Calculated properties

Calculations on NbCr2C2 (P-3m1) with r2SCAN yield a net magnetization of 0.0 μ_B/atom. With r2SCAN, we obtain for FeB2 (I41/amd) a crystallographic density D_x of 5.42 g/cc, a cohesive energy of 5.66 eV/atom and a D(E_F) of 0.374 per eV per atom. With r²SCAN+rVV10, we obtain for Bi2GaSnTe6 (P-3m1) a formation enthalpy of -0.3 eV/atom. Calculations on a (001)-oriented Th4CoPd14In surface (C2/m) with PBEsol yield an E_vac − E_F of 4.2 eV. Calculations on FeNi (R-3m) with r2SCAN yield a net magnetization of 1.8 μ_B/atom. Measurements on FeNi (alloy, Fm-3m) find a saturation moment per atom of 1.64 μB (magnetic induction). With r2SCAN, we obtain for Y6CrTe2 (P-62m) a K_0 of 54 GPa. Calculations on NiAs-type MnO with a study of an altermagnet's splitting in HSE06 (with r²SCAN+U's k-mesh correction) (remark: from a coarse k-mesh) yield a mean altermagnetic spin-splitting energy calculated with the HSE06 hybrid functional of 0.103 eV. Calculations on a (10-2)-oriented NiPdCl4 surface (P2/m) with r²SCAN+U yield a γ_surf of 0.1 J m⁻². With r2SCAN, we obtain for Hf3MoN6 (P-62m) a crystallographic density D_x of 8.02 g/cc, an energy above the lowest-energy combination of other phases of 246 meV/atom and a cohesive energy of 6.54 eV/atom. With r2SCAN, we obtain for Ba2MoTcO6 (P4/mmm) a V/N of 13 Å³/atom. Calculations on Hf4S5 (Pmn21) (no spin) with r²SCAN+rVV10 yield a V/N of 18 Å³/atom. With r²SCAN+rVV10, we obtain for BiPtTiO6 (P-3) a net magnetization of 0.0 μ_B/atom. With HSE06, we obtain for Ta4Pt5Ge5 (Cc) a calculated E_g (direct) of 1.48 eV and a calculated band gap in the presence of spin-orbit coupling of 1.45 eV. With r2SCAN, we obtain for AuIrO4 (P-1) a calculated E_g (direct) of 0.37 eV. Calculations on Mg3Si9B36C (R3m) with the RPA on the volume (on r²SCAN's orbitals) yield a RPA equilibrium volume of 9.82 Å³/atom. Calculations on a (100)-oriented TiO2 surface (P42/nmc) with r2SCAN (remark: perhaps lowered by a distortion) yield a γ_surf of 0.9 J m⁻². In the lab, TiO2 (rutile, P42/mnm) shows a mean surface energy of 2.2 J/m² (surface enthalpy).